DFT results

crystal  space group  system  functional  remark  result  experimental value
Mg2Cd3ZnTe6  C222, no. 21  -  r²SCAN  -  unit-cell parameter a 6.458 Å; lattice parameter b 19.38 Å; c 6.437 Å; theoretical density 5.016 g/cc; mean distance to the closest neighbouring atom 2.752 Å  -
Ga2AlNP2  P3m1, no. 156  +1% equibiaxial strain in (0001)  r²SCAN  without LO-TO splitting  top zone-centre optical mode 695 cm^-1  -
Li3VSe2Te2  Cmm2, no. 35  -  MACE-MPA-0 (machine-learned potential)  -  polycrystalline shear modulus in the Voigt-Reuss-Hill approximation 6.12 GPa; VRH Young's modulus 15.59 GPa; Poisson's ratio (Hill) 0.273; speed of sound (longitudinal, polycrystalline) 2.547 km/s; polycrystalline shear wave velocity 1.422 km/s; Θ_D (elastic) 146.6 K  -
Co3RuGeSi3  R3, no. 146  -  PBEsol+SOC  -  average DOS within approximately ±0.2 eV of the Fermi level 0.583 states/eV per atom; largest single-site spin moment (m_max) 0.284 Bohr magnetons; largest orbital moment magnitude on any atom 0.012 Bohr magnetons  -
Co2MnSn  Fm-3m, no. 225  -  GGA-PBEsol  without LO-TO splitting  top zone-centre optical mode 249 cm^-1  -
K2TeBr4I2  I4/m, no. 87  -3% equibiaxial strain in (001)  TPSSh  -  calculated smallest valence-to-conduction band gap at the same k-point 2.700 eV  -
In4S5Te  C2/m  -  PET-OMAD-S (machine-learned potential)  -  formation energy from the elements -0.4 eV per atom  -
CdGa2GeO6  P-3m1  -  rVV10  without LO-TO splitting  top zone-centre optical mode 733 cm^-1  -
HfNbSi2C4  P3m1, no. 156  -1.5% equibiaxial strain in (0001)  GGA-PBEsol  -  average DOS within approximately ±0.2 eV of the Fermi level 0.388 states/eV per atom; elastic strain energy 6.320 meV/atom; direction-averaged in-plane stress σ_ip (positive for tension) -5.477 GPa  -
Li4NCl  R-3m  +1% biaxial strain in the (0001) plane  rev-vdW-DF2  -  cell volume per atom 13 Å³/atom  -
alpha-rhombohedral B  -  -  r2SCAN+D4  -  static ε_r 9  B (phase not stated): static permittivity = 12 (at radio frequencies, approximate)
Cs2CaH2F2  I4/mmm, no. 139  -  HSE  -  calculated smallest valence-to-conduction band gap at the same k-point 4.548 eV; directionally averaged hole effective mass (harmonic mean) 1.304 m_0; polycrystalline shear modulus in the Voigt-Reuss-Hill approximation 13.73 GPa; VRH Young's modulus 34.32 GPa; C11 60.20 GPa; C12 15.90 GPa  -
Sc2CoIn  P4/mmm, no. 123  -1.5% equibiaxial strain in (100)  HISS  -  calculated band-gap energy 0.0 eV  -
Ga4Al3P7  R3m, no. 160  keeping the Ga4Al3As7 lattice  r²SCAN  -  mean distance to the closest neighbouring atom 2.454 Å; mean bond length between the P site and its 4 nearest neighbours 2.456 Å  -
PdZr2  I4/mcm  -  HSE12s  -  cell volume per atom 20 Å³/atom  PdZr2 (I4/mmm): volume = 19.87 Å³/atom (diffraction)
LaNbO4  I41/a  -3% uniaxial strain along [001]  r2SCAN+SOC  -  elastic strain energy 5.503 meV/atom; uniaxial stress σ (positive in tension) -4.194 GPa  -
Sc2Ti2O7  C2/m, no. 12  -  r²SCAN  -  compression modulus 147 GPa  -
CdGe3C2  P3m1, no. 156  P = 5 GPa  r²SCAN  -  cell volume per atom 16 Å³/atom  -
CaNi2Ga  P63/mmc, no. 194  -  PET-OMat-S (machine-learned potential)  -  polycrystalline shear modulus in the Voigt-Reuss-Hill approximation 29.92 GPa; VRH Young's modulus 77.44 GPa; C11 161.0 GPa; C12 71.72 GPa; C13 18.37 GPa; C33 81.00 GPa  -
Ta2CoNi3  R-3m  -  HSE  without LO-TO splitting  top zone-centre optical mode 410 cm^-1  -
Pt3Zn  P4/mmm, no. 123  -  r²SCAN  -  phonon resistivity ρ_ph perpendicular to c at room temperature 8.139 μΩ cm; 300 K lattice-scattering resistivity along c 16.87 μΩ cm; electron-phonon coupling parameter 0.428; electronic mean free path at room temperature 9.454 nm  -
Ge3PbC4  Pm, no. 6  -  HSE  -  cell volume per atom 15 Å³/atom  -
Ag2CdPbTe4  I-42m, no. 121  -  SevenNet-l3i5 (machine-learned potential)  -  C44 7.76 GPa; Poisson's ratio (Hill) 0.382; speed of sound (longitudinal, polycrystalline) 2.533 km/s; polycrystalline shear wave velocity 1.108 km/s; Θ_D (elastic) 112.4 K  -
Ge4S3Se  I4/mmm, no. 139  -  GGA-PBEsol  -  cell volume per atom 20 Å³/atom  -
ScV5  Cmmm, no. 65  -  GGA-PBEsol  -  Θ_D (elastic) 274.9 K  -
InAl2N3  P3m1  -  DD-PBE0  -  calculated band-gap energy 2.4 eV  -
Sr2AuP  R3m, no. 160  -  r²SCAN  -  conduction-band effective mass 0.40 m_0  -
CdAu2Zn  P4/mmm, no. 123  -  WC  doubtful: it relaxed to a cell whose proportions differ from the given one's by over 8%  average DOS within approximately ±0.2 eV of the Fermi level 0.238 states/eV per atom; ⟨v_F⟩ 13.77 10⁵ m/s  -
CrNi4  I4/m, no. 87  -  r²SCAN  doubtful: a missing or small moment may come from starting with too little spin, or none  frequency of the highest optical mode at Γ in the computed cell 290.1 cm^-1  -
Ti3TaGa2N2  P3m1, no. 156  -  SG4  -  cell volume per atom 13 Å³/atom  -
KAsTe2  R3m, no. 160  -  GGA-PBEsol  -  softest optical mode frequency at q = 0 (negative if unstable) 81.38 cm^-1  -
Ta2Pd  P4/nmm, no. 129  under +1.5% shear between [001] and [100]  r2SCAN+D3(BJ)  -  average DOS within approximately ±0.2 eV of the Fermi level 0.771 states/eV per atom; elastic strain energy 1.111 meV/atom; shear stress 1.425 GPa  -